| Formula | Symmetry | Case | Method | Result | experiment |
|---|---|---|---|---|---|
| rhombohedral CdMnSSe | R3m, no. 160 | +2% biaxial strain in the (0001) plane | DFT (PBEsol) | a 3.853 Å; cell length c 18.36 Å; ρ 5.875 g/cm^3; mean nearest-neighbour (NN) spacing 2.650 Å; shortest S–X distance (X in the first shell) 2.588 Å; longest S bond length in the first coordination shell 2.736 Å | - |
| half-Heusler MgNiBi | F-43m | - | DFT (PBE) | a 6.276 Å; ρ 7.844 g/cm^3; mean nearest-neighbour (NN) spacing 2.718 Å; shortest Bi–X distance (X in the first shell) 2.718 Å; longest Bi bond length in the first coordination shell 2.718 Å | a = 6.162 Å (MgAgAs type) |
| orthorhombic Cu₃TaAs₂I₂ | Cmm2, no. 35 | at 1.5 GPa | DFT (PBEsol) | a 8.037 Å; lattice constant b 8.011 Å; cell length c 5.728 Å; ρ 6.980 g/cm^3; mean nearest-neighbour (NN) spacing 2.439 Å; shortest As–X distance (X in the first shell) 2.366 Å | - |
| beta-WSi₂ | - | -2% biaxial strain in the (11-20) plane | r2SCAN meta-GGA | a 4.525 Å; cell length c 6.481 Å; ρ 10.25 g/cm^3; mean nearest-neighbour (NN) spacing 2.518 Å; shortest W–X distance (X in the first shell) 2.527 Å; longest W bond length in the first coordination shell 2.682 Å | unstrained WSi2 (CrSi2 type (C40), P6222): density 10.12 g/cm³ (X-ray density); unstrained WSi2 (hexagonal C40, P6222): a = 4.61, c = 6.415 Å (metastable phase) |
| monoclinic Si₄C | Cm, no. 8 | +1% biaxial strain in the (0001) plane | r2SCAN meta-GGA | a 6.178 Å; lattice constant b 3.564 Å; cell length c 14.84 Å; ρ 2.552 g/cm^3; mean nearest-neighbour (NN) spacing 2.100 Å; shortest C–X distance (X in the first shell) 1.882 Å | - |
| rhombohedral B₆O | R3̄m, no. 166 | -1.6% uniaxial strain along [1-100] | DFT (PBEsol) | a 5.311 Å; cell length c 12.28 Å; ρ 2.660 g/cm^3; mean nearest-neighbour (NN) spacing 1.568 Å; shortest O–X distance (X in the first shell) 1.472 Å; longest O bond length in the first coordination shell 1.482 Å | unstrained B6O (R-3m): a = 5.386, c = 12.319 Å (diffraction), density 2.601 g/cm³ |
| Hf2ZrNbO8 | Amm2 | +0.5% biaxial strain in the (010) plane | DFT (PBEsol) | a 3.574 Å; lattice constant b 7.084 Å; cell length c 10.26 Å; ρ 8.558 g/cm^3; mean nearest-neighbour (NN) spacing 2.049 Å; shortest Nb–X distance (X in the first shell) 2.022 Å | - |
| SnSi3Ge4 | P3m1 | - | DFT (PBE) | a 4.050 Å; cell length c 13.40 Å; ρ 4.305 g/cm^3; mean nearest-neighbour (NN) spacing 2.456 Å | - |